DFT results

Within r2SCAN+rVV10, cubic Mn2 Si1 Ta1 (Fm3̄m) is found to have a K_0 of 263 GPa.
tetragonal As1 B2 P1 (I4̄2d) was studied in r2SCAN+rVV10, where its volume per atom equals 12.6 Å³ per atom.
trigonal Na1 Pt8 (P3̄m1) was studied in a learned potential, on a structure that the potential relaxed and DFT didn't, where its mean atomic volume of the structure optimised with a machine-learned potential and not with DFT equals 14.97 Å³ per atom, its energy of formation ΔE_f from a machine-learned interatomic potential at the geometry optimized with that potential rather than DFT equals -0.020 eV atom⁻¹ and its ML-potential decomposition energy (negative if stable, structure relaxed by the potential and not by DFT) equals 63 meV atom⁻¹.
Within r2SCAN, the (201̄) facet of monoclinic Fe1 Ge2 Sc2 (C2/m) is found to have a specific surface energy of 1.08 J/m^2.
Ca7CuZn8O16 (Pmn21) was studied in PBEsol, where its largest atomic magnetic moment equals 0.52 Bohr magnetons, its magnetisation μ_0M equals 0.00 T and its magnetic energy difference ΔE = E_other − E_FM (lowest-energy other order) equals -8 meV per magnetic atom.
orthorhombic Ni1 Pd1 W1 (Pmmn) was studied in r2SCAN, where its volume per atom equals 13.5 Å³ per atom.
cubic Mg1 Pd2 Sb1 (Fm3̄m) was studied in r2SCAN, where its volume per atom equals 17.1 Å³ per atom.
CsMg2Rh8Ge2As3 (P4/mmm) was studied in r2SCAN, where its K_0 equals 84 GPa.
Within the study of doping limits (r2SCAN, against HSE06's band edges), tetragonal Cd1 Mg1 O4 Pt1 (P4₁22) is found to have a p-type doping limit above the VBM of 0.90 eV, an n-type dopability limit below the conduction-band minimum (CBM) of 0.97 eV and a doping limit (lesser of n-type and p-type) of 0.90 eV.
Within HSE06, InBi (Cmcm) is found to have a calculated energy gap of 0.00 eV.
Within r2SCAN, rhombohedral Mn2 Nb1 O6 Y1 (R3) is found to have a ΔH_f of -2.77 eV atom⁻¹.
The (11-1) surface of Ag3VO4 (C2/c) was studied in r2SCAN (remark: may be polar), where its specific surface energy equals 0.50 J/m^2.
Within r2SCAN, the (010) facet of orthorhombic Dy1 In3 O6 (I2₁2₁2₁) is found to have a specific surface energy of 2.12 J/m^2.
Within r2SCAN, orthorhombic Ge1 W3 (Cmcm) is found to have a D_calc of 15.57 g/cm3, an energy relative to competing phases of 189 meV atom⁻¹, a cohesive energy E_c of 6.76 eV atom⁻¹ and a total density of states (TDOS) at E_F of 0.31 per eV per atom.
SrY3Si4 (Pmmn) (no spin) was studied in r2SCAN, where its ΔH_f equals -0.79 eV atom⁻¹.
Within r2SCAN, GdHf7O15F (P1) is found to have a K_0 of 199 GPa.
Within r2SCAN, RHO-type zeolite SiO2 (Im-3m) is found to have a ΔH_f of -3.00 eV atom⁻¹. In the lab, SiO2 (P3221) shows a formation enthalpy of -910.6 kJ/mol (298.15 K, CODATA key value).
Within RPBE, the (110) surface of NiCuZn2 (Fm-3m) (slab: large) (remark: relaxed again to a volume 8% larger than its try's) is found to have a DFT-RPBE adsorption energy E_ads of H of -0.14 eV, an E_ads of CH₃ (RPBE) of 1.12 eV and a RPBE-calculated ΔE_ads(H) − ΔE_ads(CH₃) of -1.26 eV.
Within r2SCAN, the (0001) facet of rhombohedral Ni3 Sr2 (R3̄m) is found to have a work function φ of 2.96 eV.
Within r2SCAN, the (001) facet of orthorhombic Cu4 Ni7 Sb5 Sn3 (Amm2) (slab: large) is found to have an E_ads(H) from r2SCAN of -0.41 eV, a CH₃ adsorption energy (r2SCAN) of 0.92 eV and an atomic hydrogen adsorption energy minus CH₃ adsorption energy from the r²SCAN meta-GGA of -1.33 eV.
Within r2SCAN, Sr19O18(O2) (P4/n) is found to have a magnetic moment per atom of 0.00 Bohr magnetons per atom.
Within PBEsol, the (101̄4) facet of rhombohedral Re5 W3 Zr4 (R3̄m) is found to have a specific surface energy of 3.21 J/m^2.
cubic O8 Sn1 Te3 (Ia3̄) was studied in HSE06, where its calculated min. direct gap equals 4.65 eV, its D_calc equals 5.75 g/cm3 and its energy relative to competing phases equals -4 meV atom⁻¹. Measurements on O8 Sn1 Te3 (Ia-3) find a density of 6.02 g/cm³ (cubic, calculated from lattice parameter, X-ray density).
trigonal Eu2 Hf1 N3 (P3̄m1) was studied in r2SCAN, where its volume per atom equals 14.4 Å³ per atom.
Within r2SCAN+rVV10, rhombohedral Bi1 La3 Te3 (R3c) is found to have a ΔH_f of -1.74 eV atom⁻¹.
Within r2SCAN0, monoclinic Cu1 F32 Sr3 Y8 (Pm) is found to have a volume per atom of 13.3 Å³ per atom.
cubic O7 Pd2 Tl2 (Fd3̄m) was studied in r2SCAN, where its shear modulus of elasticity equals 88.8 GPa and its tensile modulus equals 231 GPa.
rhombohedral Al2 Na1 P3 Sn1 (R3m) was studied in r2SCAN+rVV10, where its ΔH_f equals -0.57 eV atom⁻¹.
Within r2SCAN, triclinic Au1 O32 Ti15 (P1̄) is found to have a magnetic moment per atom of 0.00 Bohr magnetons per atom.
A neutral Se vacancy in trigonal As2 Ca8 Ga2 Se7 (P3̄m1) (Se-rich conditions) was studied in r2SCAN+rVV10, where its defect formation energy equals 5.13 eV.
Within RPBE, the (202̄1) facet of NiAs-type CoSb (slab: large) is found to have a DFT-RPBE adsorption energy E_ads of H of -0.44 eV, a DFT-RPBE adsorption energy E_ads of S of -0.64 eV and a DFT-RPBE ΔΔE_ads(H − S) of 0.20 eV.
Within r2SCAN, tetragonal C19 Hf26 Mo2 N13 Ta4 (P4/mmm) is found to have a D_calc of 13.07 g/cm3, a cohesive energy E_c of 7.84 eV atom⁻¹ and a total density of states (TDOS) at E_F of 0.30 per eV per atom.